[DFT-PBEsol] Co3Ge2 (No. 187), -0.75% uniaxial strain along [0001]: average DOS within approximately ±0.2 eV of the Fermi level = 0.927 states/eV per atom, spin polarization ratio near the Fermi energy = -30.23 %, maximum site-projected spin moment = 0.809 Bohr magnetons, ΔE vs. the undeformed cell = 0.740 meV/atom, σ (uniaxial, tension positive) = -2.532 GPa
[DFT (LDA)] MoV3O8 (No. 8), at 6 GPa: unit-cell parameter a = 11.69 Å, unit-cell edge length b = 3.741 Å, lattice parameter c = 6.148 Å, theoretical density = 4.962 g/cm3, mean nearest-neighbour distance = 1.791 Å
[hybrid DFT (HSE06)] W2SSe3 (No. 156), +1.5% uniaxial strain along [1-100]: calculated electronic band gap = 1.31 eV
[DFT (r2SCAN)] Cs2InSbBr6 (No. 225): mean atomic volume = 39.8 A^3/atom
[DFT-PBE] cassiterite (tin dioxide), +0.75% uniaxial strain along [001]: ⟨ε⊥⟩ = -0.272 %
[DFT-PBEsol] TiMoRu3Co3 (No. 99), at 4 GPa: calculated electronic band gap = 0.00 eV
[DFT (r2SCAN)] Ni8GeSi3 (No. 6), -1.2% uniaxial strain along [001]: calculated electronic band gap = 0.00 eV
[DFT (LDA)] Mg2SnSiN4 (I-4), +1.5% uniaxial strain along [100]: lattice parameter c = 8.673 Å, theoretical density = 4.354 g/cm3, mean nearest-neighbour distance = 1.875 Å, shortest Mg–neighbor distance in the first coordination shell = 2.058 Å, longest Mg–neighbour distance in the first coordination sphere = 2.104 Å, ⟨ε⊥⟩ = -0.535 %
[DFT-PBE] cubic boron arsenide (No. 216), -0.5% biaxial strain in the (001) plane: mean atomic volume = 13.9 A^3/atom; vs experiment: unstrained BAs (F-43m): volume = 13.63 Å³/atom (diffraction)
[PW91] SnCdZn4O6 (No. 146): harmonic mean of the directional hole effective masses = 0.670 m_0
[DFT-PBE] SrPbHf2O6 (P4/mmm) (remark: doubtful: it includes the strain energy of another functional's geometry): ΔHf = -3.00 eV per atom
[PW91] Pb2ZrNbO6 (P4/mmm), +1% uniaxial strain along [001]: average DOS within approximately ±0.2 eV of the Fermi level = 0.331 states/eV per atom
[PBE+D3(BJ)] Al2SeS (No. 187) (remark: without LO-TO splitting): highest optical phonon frequency at Γ = 483 cm-1
[MACE-MPA-0 (machine-learned potential)] LiPdGa6 (No. 123) (remark: doubtful: it relaxed to a cell whose proportions differ from the given one's by over 8%): mean atomic volume = 19.1 A^3/atom
[DFT (LDA)] Co4C2AsCl (No. 187) (remark: doubtful: it includes the strain energy of another functional's geometry): ΔHf = 0.05 eV per atom
[MACE-MPA-0 (machine-learned potential)] NaAgSe (I4/mmm): elastic stiffness coefficient c11 = 20.90 GPa, elastic stiffness coefficient c12 = 20.97 GPa, elastic stiffness coefficient c13 = 8.84 GPa, elastic stiffness coefficient c33 = 45.69 GPa, elastic stiffness coefficient c44 = 0.54 GPa
[DFT-PBE] Mg3PbF8 (No. 65): calculated minimum direct energy gap = 3.873 eV
[PET-MAD-S 1.6 (machine-learned potential)] B3PAs2 (Imm2), +0.8% biaxial strain in the (100) plane: mean atomic volume = 13.1 A^3/atom
[r2SCAN+rVV10] TaPtSe4 (No. 10): mean atomic volume = 22.9 A^3/atom
[SevenNet-0 (machine-learned potential)] In3As2Sb (Cm): lowest optical phonon frequency at Γ (imaginary shown as negative) = 37.88 cm-1
[PET-OMat-S (machine-learned potential)] TaCu (No. 12): ΔHf = 0.25 eV per atom
[DFT-PBEsol] MoWO6 (No. 38), -1.6% biaxial strain in the (001) plane: unit-cell parameter a = 7.274 Å, unit-cell edge length b = 5.399 Å, lattice parameter c = 5.610 Å, theoretical density = 5.665 g/cm3, mean nearest-neighbour distance = 1.779 Å, shortest Mo–neighbor distance in the first coordination shell = 1.731 Å
[DFT-PBEsol] Mo6CaS8 (No. 148), +0.8% uniaxial strain along [0001] (remark: doubtful): average DOS within approximately ±0.4 eV of the Fermi level = 0.454 states/eV per atom
[DFT-PBE] Hf3Zr3N4 (No. 12), +1.5% uniaxial strain along [001]: longest Zr–neighbour distance in the first coordination sphere = 2.315 Å, ⟨ε⊥⟩ = -0.342 %
[DFT (r2SCAN)] Sc3AlN4 (C2/m), -2.4% biaxial strain in the (001) plane: mean atomic volume = 10.3 A^3/atom
[PET-OMat-S (machine-learned potential)] MgLi2Sn (Fm-3m): mean atomic volume = 18.5 A^3/atom
[rVV10] nevskite (bismuth monoselenide), +1% biaxial strain in the (0001) plane: calculated electronic band gap = 0.00 eV
[DFT-PBEsol] Fe3Pt2 (No. 139): magnetic moment = 1.81 μB per atom
[r2SCAN+rVV10] Cu4Zn4AsP3 (No. 215), -1.5% biaxial strain in the (001) plane (remark: doubtful): ΔE vs. the undeformed cell = 2.306 meV/atom
[DFT (LDA)] TaVN2 (No. 156), -2% biaxial strain in the (0001) plane: average DOS within approximately ±0.2 eV of the Fermi level = 0.376 states/eV per atom, ⟨vF⟩ = 2.414 10⁵ m/s
[DFT-PBE] InNO4 (P3221), -3% uniaxial strain along [11-20], other dimensions held (remark: doubtful): harmonic mean of the directional hole effective masses = 6.830 m_0
[DFT-PBE] La3Si2N3O4 (No. 71), +2.25% biaxial strain in the (001) plane, other dimensions held: calculated electronic band gap = 1.06 eV